{"compound": "La3Li3Bi4", "space_group": "I-43d", "method": "r2SCAN", "formation energy [eV atom⁻¹]": -0.90}
{"compound": "SiSe2", "space_group": "P-3m1", "method": "HSE06+D3(BJ)", "theoretical bandgap energy [eV]": 1.11, "experiment": "SiSe2 (phase not stated): band gap = 2.4 eV"}
{"compound": "CaMgSi2P4", "space_group": "I-4", "method": "HSE06", "cell volume per atom [Å³/atom]": 21.2}
{"compound": "C2H8ClN5O", "space_group": "P-1, No. 2", "method": "HSE06+D3", "theoretical smallest direct gap [eV]": 5.978}
{"compound": "tin dioxide (SnO2)", "space_group": "C2/m, No. 12", "method": "HISS", "cell volume per atom [Å³/atom]": 12.5, "experiment": "SnO2 (P42/mnm): volume = 11.91 Å³/atom (diffraction)"}
{"compound": "Ag", "space_group": "Fm-3m", "method": "HSE06", "polycrystalline transverse sound velocity [km/s]": 1.684, "Debye temperature from elastic wave velocities [K]": 216.3, "experiment": "transverse speed of sound = 1.61 km/s (polycrystal, 295 K), Debye temperature = 215 K (representative value)"}
{"compound": "Co2MoNiSi5", "space_group": "Cm, No. 8", "method": "r2SCAN", "cell volume per atom [Å³/atom]": 13.2}
{"compound": "PdPtS6Si2", "space_group": "Cm, No. 8", "method": "r²SCAN+rVV10", "cell volume per atom [Å³/atom]": 20.8}
{"compound": "As2Ba2Mg2O", "space_group": "I4/mmm, No. 139", "method": "r2SCAN", "cell volume per atom [Å³/atom]": 23.6}
{"compound": "Nb3Pt2Ti3", "space_group": "R32, No. 155", "method": "revTPSS", "reflectivity R(λ = 589 nm) [%]": 70.91, "refractive index at 589 nm": 3.033, "k (589 nm)": 5.044, "refractive index at 193 nm": 1.187, "k (193 nm)": 2.584}
{"compound": "Pd3Sb4Sr2Zr", "space_group": "P-4m2, No. 115", "method": "PBEsol", "remark": "without LO-TO splitting", "highest optical phonon frequency at Γ [cm-1]": 215}
{"compound": "As3Fe2P5Si8", "space_group": "P1, No. 1", "system": "P1-ordered, unlike-pair fraction 47%", "method": "HSE06", "cell volume per atom [Å³/atom]": 16.5}
{"compound": "Cu2MgY", "space_group": "P63/mmc, No. 194", "method": "PBEsol", "cell volume per atom [Å³/atom]": 18.1}
{"compound": "AlBPSb", "space_group": "Pm, No. 6", "method": "N12", "cell volume per atom [Å³/atom]": 18.5}
{"compound": "In3Al2P5", "space_group": "R3m", "method": "r2SCAN", "optical absorption threshold at 10 per micron [eV]": 2.853, "reflectivity R(λ = 589 nm) [%]": 29.60, "refractive index at 589 nm": 3.381, "k (589 nm)": 0.125, "refractive index at 193 nm": 1.527, "k (193 nm)": 2.746}
{"compound": "Au3Hf2Rh", "space_group": "P4mm, No. 99", "method": "MS2", "reflectivity R(λ = 589 nm) [%]": 44.33, "refractive index at 589 nm": 4.037, "k (589 nm)": 1.906, "refractive index at 193 nm": 1.563, "k (193 nm)": 2.565}
{"compound": "Cd5Be3S7Te", "space_group": "Cm", "system": "-1% uniaxial strain along [010]", "method": "HSE06", "unit-cell edge length a [Å]": 13.90, "length of lattice vector b [Å]": 7.736, "unit-cell parameter c [Å]": 6.420, "crystal density [g/cc]": 4.527, "mean nearest-neighbour distance [Å]": 2.271, "distance from beryllium to the closest atom in its first coordination shell [Å]": 2.060}
{"compound": "SrP", "space_group": "P63/mmc", "system": "started as NiAs type", "method": "WC", "formation energy [eV atom⁻¹]": -0.73}
{"compound": "HfInPd2", "space_group": "P4/mmm, No. 123", "system": "under uniaxial strain of +0.75% in the [100] direction", "method": "PBEsol", "lowest zone-center optical phonon frequency (negative if imaginary) [cm-1]": 87.27}
{"compound": "AgAu2Bi2Ni3", "space_group": "Amm2, No. 38", "method": "PBEsol", "DOS within ~0.2 eV of E_F [states/eV per atom]": 0.540}
{"compound": "Rh4Co5", "space_group": "I4/mmm", "method": "PET-OMat-S (machine-learned potential)", "formation energy [eV atom⁻¹]": 0.05}
{"compound": "Bi2FeO6Ru", "space_group": "Cm, No. 8", "method": "PBEsol", "cell volume per atom [Å³/atom]": 12.6}
{"compound": "CMo2N3Nb2", "space_group": "P3m1, No. 156", "system": "at a pressure of 3 GPa", "method": "PET-OMAD-S (machine-learned potential)", "cell volume per atom [Å³/atom]": 10.3}
{"compound": "PtNi2Si6", "space_group": "I4/mmm", "method": "MACE-MPA-0 (machine-learned potential)", "formation energy [eV atom⁻¹]": -0.35}